Calculated properties

- rhombohedral ZnIn2HfO6 (zinc indium hafnium oxide) (R-3): SevenNet-l3i5 (machine-learned potential) incompressibility 131 GPa
- hexagonal Nb4TiC2N3 (P-6m2): MACE-MPA-0 (machine-learned potential) incompressibility 341 GPa
- monoclinic Ga6AlSb2As5 (Cm): GFN1-xTB (tight binding) incompressibility 57 GPa
- HgCdSeTe (P3m1): Stillinger-Weber (force field) incompressibility 47 GPa
- Sc3InN4 (P4/mmm): DFT (PBE) incompressibility 187 GPa
- monoclinic SnCdTeSe (C2): DFT (PBE) incompressibility 33 GPa
- hexagonal HgS (mercury sulfide) (P63mc): DFT (PBE) incompressibility 50 GPa; vs measured: HgS (P3221): bulk modulus 19.4 GPa (powder, high-pressure X-ray diffraction to 20 GPa)
- hcp Ag (P63/mmc), starting from hexagonal close packing: PET-OMAD-S (machine-learned potential) incompressibility 115 GPa; vs measured: Ag (Fm-3m): bulk modulus 100.7 GPa (298 K, isothermal)
- zinc-blende ZnSe: DFT (PBE) incompressibility 57 GPa; vs measured: bulk modulus 62.5 GPa
- zinc-blende HgTe: DFT (PBE) incompressibility 35 GPa; vs measured: bulk modulus 42.3 GPa
- face-centered cubic Ir: r2SCAN meta-GGA incompressibility 380 GPa; vs measured: bulk modulus 355 GPa (fcc, 300 K)
- TiVZn6 (P4/mmm): DFT (PBE) incompressibility 108 GPa